Calculated properties

Within r2SCAN+rVV10, the (001) surface of Pb3Er8Bi5Te24 in Cm is found to have a surface energy per unit area of 0.18 J m-2. Sc2Nb2Al3 in P6/mmm was studied in r²SCAN, where its mean atomic volume equals 18.1 A^3/atom. Within r²SCAN, Ir<sub>2</sub>PbSn<sub>3</sub>Ge<sub>2</sub> in P2<sub>1</sub>/c, #14 is found to have a modulus of rigidity of 39 GPa and a Young's modulus of 101 GPa. Within r2SCAN+D4, ZrTe<sub>3</sub> in P2<sub>1</sub>/m, #11 is found to have a bulk modulus B of 29 GPa. Within r2SCAN+rVV10, NaCl-type TmSb is found to have a mean atomic volume of 28.1 A^3/atom. In experiments on it, the volume is 28.14 Å³/atom (diffraction). Cs2Cd3S4 in Ibam was studied in r²SCAN, where its electronic part of the relative permittivity at the r²SCAN level equals 4.41. Within HSE, ordered Mg<sub>0.75</sub>Zn<sub>0.25</sub>Te in Pmn2<sub>1</sub>, #31 is found to have a computed smallest direct gap of 2.98 eV, a computed band-gap energy (incl. SOC) of 2.68 eV, a ρ<sub>calc</sub> of 4.13 g/cm^3 and an energy relative to competing phases of 9 meV atom⁻¹. Within r²SCAN, Cs<sub>2</sub>HfTa<sub>3</sub>O<sub>9</sub>F<sub>3</sub> in P2<sub>1</sub>3, #198 is found to have a ρ<sub>calc</sub> of 6.59 g/cm^3, an energy relative to competing phases of -1 meV atom⁻¹ and a cohesive energy (E<sub>coh</sub>) of 6.61 eV/atom. CsScSe2 in P63/mmc was studied in r2SCAN+rVV10, where its mean atomic volume equals 28.7 A^3/atom. PrNbRu2 in P4/mmm was studied in r²SCAN (remark: 4f moments left out; the magnetic order is undecided), where its magnetic moment equals 0.07 μB/atom. A H<sub>i</sub> center in Se<sub>4</sub>S in C2, #5 was studied in the study of a defect in HSE06 (with r2SCAN+rVV10's lattice and size correction), where its HSE06 donor ionization energy equals 1.31 eV, its E<sub>A</sub> − E<sub>VBM</sub> of the defect (HSE06) equals 0.89 eV, its HSE06 trap depth of the deepest defect level, relative to the nearest band edge equals 0.87 eV and its HSE06 ΔE<sub>form</sub>(H_i, q = +1) at the top of the valence band with the chemical potential taken from H<sub>2</sub> gas equals 0.95 eV. SrNpO<sub>4</sub> in Cmmm, #65 was studied in r²SCAN, where its ρ<sub>calc</sub> equals 6.66 g/cm^3, its energy relative to competing phases equals 99 meV atom⁻¹ and its cohesive energy (E<sub>coh</sub>) equals 6.10 eV/atom. HgBe<sub>3</sub>Se<sub>4</sub> in I-42m, #121 was studied in r2SCAN+rVV10, where its ρ<sub>calc</sub> equals 5.75 g/cm^3, its energy relative to competing phases equals 54 meV atom⁻¹ and its cohesive energy (E<sub>coh</sub>) equals 3.61 eV/atom. CaCu2O4 in Ibam was studied in r²SCAN, where its bulk modulus B equals 64 GPa. T12-Si was studied in HSE, where its computed bandgap energy equals 1.37 eV. Experiment gives Si (phase not stated) a band gap of 1.12 eV (indirect, intrinsic). brownmillerite Ca<sub>2</sub>FeGaO<sub>5</sub> was studied in HSE, where its computed bandgap energy equals 3.28 eV. RbZr<sub>4</sub>N<sub>5</sub> in R-3m, #166 was studied in r²SCAN, where its magnetic moment equals 0.00 μB/atom. Ag<sub>2</sub>HgSI<sub>2</sub> in Cmc2<sub>1</sub>, #36 was studied in G0W0@r2SCAN (with r2SCAN's spin-orbit coupling added), where its computed minimum direct band gap (G0W0+SOC) equals 2.52 eV and its computed energy of the minimum direct gap above E<sub>g</sub> in G₀W₀ with SO coupling equals 0.00 eV. Within r²SCAN, a dilute Ga solute in ScGe in P6<sub>3</sub>/mmc, #194 is found to have a solution energy of Ga relative to its pure element of 0.82 eV, a solution energy of Ga referenced to its chemical potential at saturation of 1.06 eV, a misfit volume of Ga of 1.3 Å³ and a heat of solution at saturation minus that from the element of 0.24 eV. Within r2SCAN, against HSE06's band edges, As on Se's site in antifluorite K2Se in Fm-3m is found to have a depth of the donor charge transition level from the CBM of 2.34 eV, an acceptor charge transition level referenced to the VBM of 2.18 eV, a deepest defect transition level, from the nearer of the VBM and CBM of 0.83 eV, a peak position of the acceptor luminescence band of 1.75 eV and a classical capture barrier of 1.80 eV. Zr<sub>2</sub>AgH<sub>3</sub> in P-3m1, #164 was studied in r²SCAN, where its ρ<sub>calc</sub> equals 6.73 g/cm^3, its energy relative to competing phases equals 86 meV atom⁻¹, its cohesive energy (E<sub>coh</sub>) equals 3.95 eV/atom and its density of states at the Fermi energy equals 0.40 per eV per atom. Ni4In3SnO12 in R3 was studied in r²SCAN, where its magnetic moment equals 0.00 μB/atom. Within DD-r2SCANH with spin-orbit coupling, defect chalcopyrite CdAl<sub>2</sub>Se<sub>4</sub> in I-4, #82 is found to have a difference between the lowest direct and fundamental band gaps (E<sub>dir</sub> − E<sub>g</sub>) in DD-r2SCANH of 0.00 eV. Within HSE, ordered Hg<sub>0.5</sub>Cd<sub>0.5</sub>Te<sub>0.5</sub>Se<sub>0.5</sub> in R3m, #160 is found to have a computed bandgap energy of 0.40 eV. TiNb<sub>6</sub>Se<sub>13</sub> in P2<sub>1</sub>/m, #11 was studied in r2SCAN+rVV10 (remark: the magnetic order is undecided), where its largest atom-resolved magnetic moment equals 0.34 Bohr magnetons, its μ_0M_s equals 0.00 T, its Fermi-level spin polarization magnitude equals 4 % and its magnetic energy difference ΔE = E<sub>other</sub> − E<sub>FM</sub> (lowest-energy other order) equals -6 meV per magnetic atom. Within r²SCAN, the (010) surface of PrCoGe2 in Cmcm is found to have a WF of 4.43 eV. Within GGA-PBEsol, TiSiSe in P4/nmm, #129 is found to have a magnetic moment of 0.00 μB/atom. TiSe<sub>3</sub> in P2<sub>1</sub>/m, #11 was studied in r²SCAN, where its heat of formation equals -0.95 eV/atom. The (111) facet of BaAu<sub>4</sub>In<sub>4</sub> in P4<sub>2</sub>/nmc, #137 was studied in r²SCAN, where its surface energy per unit area equals 0.67 J m-2. Ag2HgGeS4 in I-42m was studied in HSE, where its computed smallest direct gap equals 1.22 eV and its computed band-gap energy (incl. SOC) equals 1.21 eV. Fe<sub>4</sub>CoSb<sub>2</sub>Te<sub>2</sub> in Cm, #8 was studied in r²SCAN, where its area-weighted mean surface energy from the Wulff construction equals 0.32 J m-2, its Wulff shape flatness equals 1.07, its elongation ratio of the Wulff shape equals 3.07, its equilibrium crystal shape (ECS) sphericity Ψ equals 0.74 and its energy of formation of a 5 nm nanocrystal equals 0.075 eV/atom. Within r²SCAN, Hf2AlN MAX phase in P63/mmc is found to have a ρ<sub>calc</sub> of 10.57 g/cm^3, an energy relative to competing phases of 34 meV atom⁻¹, a cohesive energy (E<sub>coh</sub>) of 6.45 eV/atom and a density of states at the Fermi energy of 0.32 per eV per atom.